Calculations on B2ClBr5 (Pm) (at 4 GPa) with M06 yield a calculated smallest direct gap of 5.502 eV.

With HSE06 hybrid DFT, we obtain for MgZnO2 (P4/nmm) a calculated smallest direct gap of 4.645 eV. Experimentally, MgZnO2 (alloy, P63mc) has a band gap of 4.5 eV (film).

With MN15-L, we obtain for orthorhombic ordered In0.25Al0.75N (Amm2, #38) (uniaxially strained by -0.8% along [100]) a calculated smallest direct gap of 2.315 eV.

With r2SCANh, we obtain for ZnN2F2 (C2/m) (at 1 GPa) a calculated smallest direct gap of 6.726 eV.

Calculations on rhombohedral potassium rubidium cadmium arsenide K3RbCdAs2 (R3m, #160) with MN15-L yield a calculated smallest direct gap of 0.610 eV.

Calculations on cubic tin phosphide Sn3P4 (P-43m, #215) with DFT-LDA yield a calculated smallest direct gap of 0.710 eV.

With HSE06 hybrid DFT, we obtain for monoclinic ordered AcLuTe2.5S0.5 (Cm, #8) (biaxial ε_∥ = -1.6%, (010) plane) a calculated smallest direct gap of 1.299 eV, an E_strain of 5.378 meV/atom and a direction-averaged in-plane stress σ_ip (positive for tension) of -1.665 GPa.

Calculations on trigonal Hg2MgSSe2 (P3m1, #156) with HSE06 hybrid DFT yield a calculated smallest direct gap of 0.499 eV and a hole conductivity effective mass (directional harmonic mean) of 0.194 m_e.

Calculations on zincblende InP (biaxial ε_∥ = +2%, (110) plane) with HSE06 hybrid DFT yield a calculated smallest direct gap of 1.051 eV, an E_strain of 8.691 meV/atom and a direction-averaged in-plane stress σ_ip (positive for tension) of 2.663 GPa. In experiments on unstrained InP (sphalerite, F-43m), the band gap is 1.35 eV (at Γ).

With HSE06 hybrid DFT, we obtain for orthorhombic ordered In0.5Al0.5Sb (Pmm2, #25) a calculated smallest direct gap of 1.167 eV.

Calculations on monoclinic GaNaO8Se2 (C2/m, #12) (constrained to the AgGaSe2O8 lattice) with r2SCAN meta-GGA yield a calculated smallest direct gap of 3.699 eV.

Calculations on rhombohedral Pb3Se3SnTe (R3m, #160) with HSEsol yield a calculated smallest direct gap of 0.392 eV.

Calculations on RbBaAs (P4/nmm) with optB88-vdW yield a calculated smallest direct gap of 0.659 eV.

Calculations on AgCdGaSe3 (Cm) with HSE12 yield a calculated smallest direct gap of 1.163 eV.

Calculations on hexagonal intermetallic LiBaBi (P-6m2, #187) with DFT (PBEsol) yield a calculated smallest direct gap of 0.332 eV.

With HSE06 hybrid DFT, we obtain for TiSi3C4 (P3m1) (+2.4% uniaxial strain along [1-100]) a calculated smallest direct gap of 2.230 eV.